CaFe5As3 (P21/m): theory against experiment

Volume: calculated: DFT-r2SCAN 15.15 Å³/atom; r2SCAN+rVV10 14.95 Å³/atom | lab: 14.78 Å³/atom (293 K, diffraction)